Computed values

At the PET-MAD-S 1.6 (machine-learned potential) level, V$_{2}$HfAs in Cmcm shows a Voigt–Reuss–Hill shear modulus of 62.93 GPa, a VRH-averaged elastic modulus E of 165.7 GPa, a largest normal-mode wavenumber at the simulation cell's Brillouin-zone center of 333.6 1/cm, a Poisson's ratio from the Hill-averaged bulk and shear moduli of 0.317, an isotropic aggregate V$_{P}$ of 5.006 km s⁻¹ and a transverse sound velocity v$_{t}$ of the polycrystalline aggregate of 2.594 km s⁻¹.
According to DFT (LDA), Nb$_{2}$KRbO$_{6}$ in Amm2 ((1+1) SL) has an average electron effective mass of 0.58 m0.
At the rMS-RPBEl level, YCaSeS in P4mm ((4+4) SL) (remark: doubtful: it includes the strain energy of another functional's geometry) shows an E$_{f}$ of -1.92 eV atom⁻¹.
At the DFT-PBEsol level, In4SeS in R-3m (2 + 2 superlattice) shows a V/N of 25.3 Å³ per atom.
According to DFT-PBEsol, rock-salt vanadium mononitride has a V/N of 8.5 Å³ per atom. When it is measured, the volume is 8.79 Å³/atom (diffraction).
At the DFT-HSE06 level, Ag$_{2}$SiSTe$_{2}$ in Cmc2$_{1}$ shows a calculated energy band gap of 1.38 eV.
At the DFT (LDA) level, SnNb$_{2}$SiAs$_{2}$ in P2$_{1}$/m ((2+2) SL) shows a DOS near E$_{F}$ (about ±0.4 eV) of 0.315 states/eV per atom.
According to DFT-r2SCAN, Zr$_{2}$TeSe in P2$_{1}$/c ((2+2) SL) has a DOS near E$_{F}$ (about ±0.4 eV) of 0.412 states/eV per atom.
At the SevenNet-0 (machine-learned potential) level, Ni$_{2}$PtMn in I-4m2 (remark: not the ground state) shows a V/N of 12.7 Å³ per atom.
At the DFT-HSE06 level, Ga$_{2}$BeTe$_{4}$ in I-4 shows an E$_{f}$ of -0.45 eV atom⁻¹.
At the BEEF-vdW level, Au$_{2}$InSb in Amm2 shows an E$_{f}$ of -0.09 eV atom⁻¹.
At the DFT-HSE06 level, KNaNb$_{2}$O$_{6}$ (KNN) in P4mm ((2+2) SL) shows a photon energy at which the absorption coefficient reaches 10 μm⁻¹ of 4.174 eV, a 589 nm reflectivity of 12.88 %, an optical constant n at 589 nm of 2.120, a k at 589 nm of 0.000, an optical constant n at 193 nm of 2.463 and a k at 193 nm of 1.188. Experimentally, Na0.5K0.5NbO3 (alloy, Amm2) has a refractive index of 2.247 (film, at 670 nm, in the basal plane, 298 K, waveguide refractometry).
At the PET-OMat-S (machine-learned potential) level, NiCuCoSi$_{3}$ in R3m shows a second-order elastic constant C$_{44}$ of 32.33 GPa, a largest normal-mode wavenumber at the simulation cell's Brillouin-zone center of 357.6 1/cm, a Poisson's ratio from the Hill-averaged bulk and shear moduli of 0.388, an isotropic aggregate V$_{P}$ of 5.970 km s⁻¹, a transverse sound velocity v$_{t}$ of the polycrystalline aggregate of 2.557 km s⁻¹ and an elastic Debye temperature θ$_{D}$ of 364.2 K.
According to DFT-PBEsol, AlScFe$_{6}$N in P4mm ((1+1) SL) has a V/N of 11.1 Å³ per atom.
According to SevenNet-l3i5 (machine-learned potential), Al$_{2}$YLaO$_{6}$ in P4/mmm ((1+1) SL) has an incompressibility of 198 GPa.
According to mBEEF, In2H2SeS in P1 (1 + 1 superlattice) (remark: doubtful: it includes the strain energy of another functional's geometry) has an E$_{f}$ of -0.41 eV atom⁻¹.